DFT results

compound  symmetry  case  theory  remark  result  measured
trigonal Ta2ZrS2Se4  P3m1, trigonal  -  HSE03  -  calculated band gap 0.00 eV  -
orthorhombic AgCd2GaS4  Pmn2_1, orthorhombic  -  r²SCAN  -  calculated smallest direct gap 1.562 eV  optical gap 2.15 eV (orthorhombic, 300 K)
trigonal VMo2Si3C6  P3m1, trigonal  ε = +3% along [1-100], all other strain components zero  mBEEF  -  density of states within about 0.4 eV of the Fermi level 0.303 states/eV per atom; energy relative to the unstrained cell 10.98 meV/atom; uniaxial stress, positive in tension 10.61 GPa  -
tetragonal Ca2MgNi4Al3  P-4m2, tetragonal  uniaxial strain ε = +1.6% along [001]  vdW-DF2  doubtful  density of states within about 0.2 eV of the Fermi level 0.603 states/eV per atom  -
tetragonal Sb5Se4  I4/m, tetragonal  -  r²SCAN  -  volume 30.2 Å³ per atom  -
HfTi2Se6  C2/m  -2.4% biaxial strain in the (001) plane  PBEsol  -  density of states within about 0.2 eV of the Fermi level 0.479 states/eV per atom; energy relative to the unstrained cell 6.427 meV/atom; mean in-plane stress, positive in tension -1.818 GPa  -
monoclinic P4SO6  P2_1/c, monoclinic  under 1 GPa  r²SCAN+rVV10  -  calculated smallest direct gap 3.614 eV  -
orthorhombic Nb2Ru3IrCo2  Pmm2, orthorhombic  under 10 GPa  PET-OMAD-S (machine-learned potential)  -  volume 13.0 Å³ per atom  -
orthorhombic Mg2PtPd3  Cmmm, orthorhombic  -  LDA  doubtful: it includes the strain energy of another functional's geometry  energy of formation -0.58 eV per atom  -
rhombohedral CrMn3Te8  R-3m, rhombohedral  -  rev-vdW-DF2+SOC  -  density of states within about 0.4 eV of the Fermi level 0.557 states/eV per atom; largest spin moment on one atom 2.974 μB; largest orbital moment on one atom, in size 0.071 μB  -
cubic Ba2NdRuO6  Fm-3m, cubic  -  PBEsol+SOC  doubtful: the run may have ended in a false, metastable or unconverged electronic or spin state  density of states within about 0.2 eV of the Fermi level 0.836 states/eV per atom; largest spin moment on one atom 0.926 μB; largest orbital moment on one atom, in size 0.277 μB  Ba2NdRuO6 (P21/c): ordered moment 2.3 μB (powder, for Nd, 7 K, neutron diffraction)
tetragonal CsGeBr3  P4/mmm, tetragonal  -  r²SCAN  -  refractive index at 193 nm 1.599; extinction coefficient at 193 nm 0.455  -